Simulation summary

| compound | symmetry | system | functional | result | lab value |
|---|---|---|---|---|---|
| CuBaSO₆ | P312, trigonal | - | MACE-MPA-0 (machine-learned potential) | formation enthalpy -1.34 eV atom⁻¹ | - |
| C₃S₈ | P1̄, triclinic | at 1.5 gigapascals | r2SCAN+D3(BJ) | atomic volume 18.8 Å³ per atom | C3S8 (P-1) at ambient pressure: volume = 20.98 Å³/atom (diffraction) |
| CdZn₂Te₃ | Cmc2₁, orthorhombic | - | LAK | directional harmonic mean hole mass ⟨1/mh*⟩⁻¹ 0.285 mₑ | - |
| Pd2Si | Fm-3m | - | vdW-DF3-opt1 | bulk modulus B0 175 GPa | - |
| Mg₂PbSnSe₂Te₂ | P3m1, trigonal | under biaxial strain of -1% in the (0001) plane | TASK | effective mass of electrons 0.48 mₑ | - |
| Na₂CsAsSe₄ | I4̄2m, tetragonal | - | PET-OMat-S (machine-learned potential) | atomic volume 33.5 Å³ per atom | - |
| Al₃Pt₂SrBa | Cm, monoclinic | - | r2SCAN | lattice constant a 11.88 Å; b-axis length 4.203 Å; unit-cell edge length c 7.706 Å; ρ_calc 7.110 g/cm^3; average nearest-neighbor distance 2.752 Å; conventional unit cell angle β 122.3 degrees | - |
| C₂N₂O₆S₂ | C2/c, monoclinic | - | HSE06+D3 | lattice constant a 6.768 Å; b-axis length 7.959 Å; unit-cell edge length c 11.85 Å; ρ_calc 2.219 g/cm^3; average nearest-neighbor distance 1.341 Å; conventional unit cell angle β 95.66 degrees | - |
| CdSiO3 | R-3 | - | HSE06 | calculated smallest direct gap 4.286 eV | CdSiO3 (P21/c): band gap = 5.1 eV (powder, 10 K, synchrotron UV-VUV luminescence excitation edge) |
| Pd₅CoSi₃ | I4̄m2, tetragonal | - | r2SCAN | atomic volume 14.7 Å³ per atom | - |
| Co₄WTa₅ | P4/mmm, tetragonal | - | HISS | density of states N(E) averaged over approximately EF ± 0.2 eV 0.635 states/eV per atom | - |
| Bi₃AuPd₄Ba₂ | P4̄m2, tetragonal | - | HSE06 | atomic volume 25.4 Å³ per atom | - |